Computed values

We ran PET-OMAD-S (machine-learned potential) on HfRh3 in Pm-3m (remark: without LO-TO splitting) and found that its highest phonon wavenumber at q = 0 (without LO–TO splitting) is 209 cm⁻¹. We ran PET-OMAD-S (machine-learned potential) on A15 V3Sn in Pm-3n (remark: without LO-TO splitting) and found that its highest phonon wavenumber at q = 0 (without LO–TO splitting) is 259 cm⁻¹. When CN$_{2}$Ti$_{2}$V in I4/mmm is calculated with PET-OMat-S (machine-learned potential) (remark: without LO-TO splitting), the highest phonon wavenumber at q = 0 (without LO–TO splitting) is 660 cm⁻¹. When Al2GaP2As in I-4m2 is calculated with PBEsol (remark: without LO-TO splitting), the highest phonon wavenumber at q = 0 (without LO–TO splitting) is 438 cm⁻¹. We ran PBE on MoTaW$_{2}$ in Pmmm (remark: without LO-TO splitting) and found that its highest phonon wavenumber at q = 0 (without LO–TO splitting) is 247 cm⁻¹. When NbRuRhAl in P4mm is calculated with PBEsol (remark: without LO-TO splitting), the highest phonon wavenumber at q = 0 (without LO–TO splitting) is 348 cm⁻¹. When B2 LaMg in Pm$\bar{3}$m (ε_[001] = -2%, uniaxial) is calculated with r²SCAN (remark: without LO-TO splitting), the highest phonon wavenumber at q = 0 (without LO–TO splitting) is 202 cm⁻¹. We ran r²SCAN on CuIrMoW in Pmm2 (remark: without LO-TO splitting) and found that its highest phonon wavenumber at q = 0 (without LO–TO splitting) is 243 cm⁻¹. We ran PBEsol+D3(BJ) on As$_{2}$Ca$_{2}$Zn in I4/mmm (remark: without LO-TO splitting) and found that its highest phonon wavenumber at q = 0 (without LO–TO splitting) is 345 cm⁻¹. We ran PBEsol on AgLaSb$_{2}$ in P4/nmm (remark: without LO-TO splitting) and found that its highest phonon wavenumber at q = 0 (without LO–TO splitting) is 160 cm⁻¹. Experiment gives it a highest zone-centre phonon of 151 cm⁻¹ (single crystal, 295 K, Raman). We ran PBEsol on Zn3In2 in R-3m (remark: without LO-TO splitting) and found that its highest phonon wavenumber at q = 0 (without LO–TO splitting) is 207 cm⁻¹. When Ti2TaAl5 in P4/mmm is calculated with EAM (force field) (remark: without LO-TO splitting), the highest phonon wavenumber at q = 0 (without LO–TO splitting) is 289 cm⁻¹. We ran SevenNet-0 (machine-learned potential) on HfZrTi2N4 in P4mm (remark: without LO-TO splitting) and found that its highest phonon wavenumber at q = 0 (without LO–TO splitting) is 606 cm⁻¹. When rock-salt CdS in Fm-3m is calculated with PBEsol (remark: without LO-TO splitting), the highest phonon wavenumber at q = 0 (without LO–TO splitting) is 144 cm⁻¹. As measured, CdS (F-43m) has a highest zone-centre phonon of 246 cm⁻¹ (film, 4.1 nm, 100 K, in situ resonant Raman). We ran r²SCAN on In2GaN3 in Immm (remark: without LO-TO splitting) and found that its highest phonon wavenumber at q = 0 (without LO–TO splitting) is 560 cm⁻¹. We ran PBEsol on fluorite-type lutetium dihydride (remark: without LO-TO splitting) and found that its highest phonon wavenumber at q = 0 (without LO–TO splitting) is 1212 cm⁻¹. Measurements on LuH2 (Fm-3m) find a highest zone-centre phonon of 1200 cm⁻¹ (powder, Raman spectroscopy). We ran r²SCAN on strontium disilicide (SrSi$_{2}$) in R$\bar{3}$m (remark: without LO-TO splitting) and found that its highest phonon wavenumber at q = 0 (without LO–TO splitting) is 403 cm⁻¹. We ran PET-OMAD-S (machine-learned potential) on AlNaSi in P4/nmm (under 4 GPa pressure) (remark: without LO-TO splitting) and found that its highest phonon wavenumber at q = 0 (without LO–TO splitting) is 419 cm⁻¹. When TiZr2NbN4 in P-6m2 is calculated with PBEsol (remark: without LO-TO splitting), the highest phonon wavenumber at q = 0 (without LO–TO splitting) is 668 cm⁻¹. We ran PBE on ordered Hg$_{0.5}$Zn$_{0.5}$Se in P3m1 (remark: without LO-TO splitting) and found that its highest phonon wavenumber at q = 0 (without LO–TO splitting) is 194 cm⁻¹. We ran r²SCAN on rock-salt ZrC in Fm-3m (remark: without LO-TO splitting) and found that its highest phonon wavenumber at q = 0 (without LO–TO splitting) is 403 cm⁻¹. In experiments on it, the zone-centre TO phonon is 13 THz, or 434 cm⁻¹ (zone-centre optical mode, TO and LO not distinguished). When MoGeSi in I4mm is calculated with PBEsol (remark: without LO-TO splitting), the highest phonon wavenumber at q = 0 (without LO–TO splitting) is 362 cm⁻¹. When cristobalite-type boron phosphate is calculated with PBEsol (remark: without LO-TO splitting), the highest phonon wavenumber at q = 0 (without LO–TO splitting) is 1099 cm⁻¹. When silver subfluoride (Ag$_{2}$F) in P$\bar{3}$m1 (ε_[1$\bar{1}$00] = +2%, uniaxial) is calculated with PBEsol (remark: without LO-TO splitting), the highest phonon wavenumber at q = 0 (without LO–TO splitting) is 254 cm⁻¹. When rhombohedral Al4C3 in R-3m (-2.4% biaxial strain in the (0001) plane) is calculated with PBEsol (remark: without LO-TO splitting), the highest phonon wavenumber at q = 0 (without LO–TO splitting) is 853 cm⁻¹. Experimentally, Al4C3 (R-3m) has a highest zone-centre phonon of 864 cm⁻¹ (the highest of six Raman-active modes, at room temperature, by Raman spectroscopy, on a powder). We ran rev-vdW-DF2 on Cd$_{3}$Pd$_{2}$ in P$\bar{3}$m1 (remark: without LO-TO splitting) and found that its highest phonon wavenumber at q = 0 (without LO–TO splitting) is 177 cm⁻¹. When AlRuTi$_{2}$ in P4/mmm is calculated with PBEsol (remark: without LO-TO splitting), the highest phonon wavenumber at q = 0 (without LO–TO splitting) is 320 cm⁻¹. When tetragonal yttrium dicarbide in I4/mmm is calculated with MACE-MPA-0 (machine-learned potential) (remark: without LO-TO splitting), the highest phonon wavenumber at q = 0 (without LO–TO splitting) is 1647 cm⁻¹. We ran PBEsol on rock-salt scandium nitride (remark: without LO-TO splitting) and found that its highest phonon wavenumber at q = 0 (without LO–TO splitting) is 305 cm⁻¹. Experiment gives ScN (Fm-3m) a highest zone-centre phonon of 340.7 cm⁻¹ (film, spectroscopic ellipsometry). When TaMo in Pm-3m (on the lattice of WMo) is calculated with MACE-MPA-0 (machine-learned potential) (remark: without LO-TO splitting), the highest phonon wavenumber at q = 0 (without LO–TO splitting) is 225 cm⁻¹. When A15 AuZr$_{3}$ in Pm$\bar{3}$n is calculated with PBEsol (remark: without LO-TO splitting), the highest phonon wavenumber at q = 0 (without LO–TO splitting) is 240 cm⁻¹. We ran PET-OMat-S (machine-learned potential) on BGaInP$_{3}$ in P3m1 (remark: without LO-TO splitting) and found that its highest phonon wavenumber at q = 0 (without LO–TO splitting) is 711 cm⁻¹.